{"formula": "SrZnCl4", "sg": "I41/a", "xc": "PBEsol", "average volume per atom [Å³ per atom]": 25}
{"formula": "BaLaZr2N5", "sg": "P4/mmm", "xc": "PBEsol", "average volume per atom [Å³ per atom]": 16}
{"formula": "CdHg2Zn2Te5", "sg": "I-4m2", "xc": "r²SCAN", "average volume per atom [Å³ per atom]": 33}
{"formula": "SrCaYAgSe4", "sg": "P2/m", "xc": "MS-PBEl", "average volume per atom [Å³ per atom]": 27}
{"formula": "Cu₄Zn₂Si₂S₆TeSe", "sg": "Pm, No. 6", "xc": "SevenNet-0 (machine-learned potential)", "average volume per atom [Å³ per atom]": 20}
{"formula": "Mn2Co4Au2N", "sg": "I4/mmm", "xc": "PBEsol", "average volume per atom [Å³ per atom]": 12}
{"formula": "Pb₈Se₃S₃", "sg": "C2/m, No. 12", "xc": "PBEsol", "average volume per atom [Å³ per atom]": 27}
{"formula": "Ta5Mo", "sg": "P4/mmm", "xc": "PBEsol", "average volume per atom [Å³ per atom]": 17}
{"formula": "Li₃Ta₂NbCo₃Al₃", "sg": "Imm2, No. 44", "xc": "HSE06", "average volume per atom [Å³ per atom]": 13}
{"formula": "UFeSi", "sg": "Pnma, No. 62", "lab value": "volume 16.23 Å³/atom (diffraction)", "xc": "MACE-MPA-0 (machine-learned potential)", "average volume per atom [Å³ per atom]": 15}
{"formula": "MoWTl2O8", "sg": "Immm", "xc": "AM05", "average volume per atom [Å³ per atom]": 14}
{"formula": "Ag₂CdGeTeS₃", "sg": "P1, No. 1", "xc": "PET-OMat-S (machine-learned potential)", "average volume per atom [Å³ per atom]": 26}